DFT results

| Crystal | Space group | Method | Volume [Å³ per atom] | measured |
|---|---|---|---|---|
| MgPt₃Sn₅ | Imm2 | r2SCAN meta-GGA | 22 | - |
| RbGeBr3 | R3c | HSE06+D3 | 33 | RbGeBr3 (Pna21): volume = 34.80 Å³/atom (diffraction) |
| ZnGa₈Al₃As₁₂ | P4̄2m | r2SCAN meta-GGA | 23 | - |
| TlMg₃Zn₈Te₁₂ | P1 | HSEsol | 30 | - |
| Na(HNO₃)₃(NO₃) | R3 | r2SCAN+rVV10 | 12 | - |
| Ga(OH)₂Cl | C2/m | r2SCAN meta-GGA | 12 | - |
| Ba3In2O6 | R-3c | r2SCAN meta-GGA | 17 | Ba3In2O6 (I4/mmm): volume = 17.29 Å³/atom (diffraction) |
| Ba₂(BO₃)I | P3̄m1 | r2SCAN+rVV10 | 22 | - |